1. CoNi2Si6 [C2/m], (100) surface, 7.6 Å film: PBEsol calculated E<sub>g</sub> 0.00 eV
2. L12 VPd<sub>3</sub>(1 1 1) surface, thickness t = 6.6 Å: BEEF-vdW calculated E<sub>g</sub> 0.00 eV
3. cobaltous oxide [P6<sub>3</sub>mc]: LDA (remark: not the ground state) calculated E<sub>g</sub> 0.00 eV
4. Ga<sub>2</sub>SeS [Pmn2<sub>1</sub>]: GW (G0W0 from r²SCAN) calculated E<sub>g</sub> 2.50 eV
5. Pb<sub>2</sub>SnSTe<sub>2</sub>(11-20) surface [P-3m1], thickness t = 8.8 Å: HSEsol calculated E<sub>g</sub> 1.19 eV
6. NaMgCuF<sub>6</sub> [P312]: HISS calculated E<sub>g</sub> 5.06 eV
7. BeZnTe2 [P3m1], (11-20) surface, 8.2 Å film: HSE12s calculated E<sub>g</sub> 2.95 eV
8. Y<sub>5</sub>Te, film, in (110) orientation,, ~13 Å thick: r2SCAN calculated E<sub>g</sub> 0.00 eV
9. Mg<sub>8</sub>Au<sub>3</sub>Bi<sub>2</sub> [Cmmm]: HSE06 calculated E<sub>g</sub> 0.00 eV
10. RbInBr<sub>2</sub> [C2/c]: PBEsol calculated E<sub>g</sub> 1.96 eV
11. epsilon-iron monosilicide: HSE06 calculated E<sub>g</sub> 1.49 eV; vs measured: band gap 0.06 eV (electrical transport)
12. strontium zirconium trioxide(0 0 1) surface [C2/c], thickness t = 5.5 Å: HSE06 calculated E<sub>g</sub> 4.72 eV
13. K<sub>2</sub>PbSSe [P2<sub>1</sub>/m]: optB88-vdW calculated E<sub>g</sub> 1.21 eV
14. Cu2ZnSnS4 [I-42m]: ωB97X calculated E<sub>g</sub> 5.96 eV
15. Sr<sub>2</sub>Ag<sub>2</sub>In(0 1 0) surface [C2/c], thickness t = 12.2 Å: r2SCAN calculated E<sub>g</sub> 0.00 eV
16. WMoIrAg(0 1 0) surface [Pmm2], thickness t = 20.2 Å: r²SCAN+SOC calculated E<sub>g</sub> 0.00 eV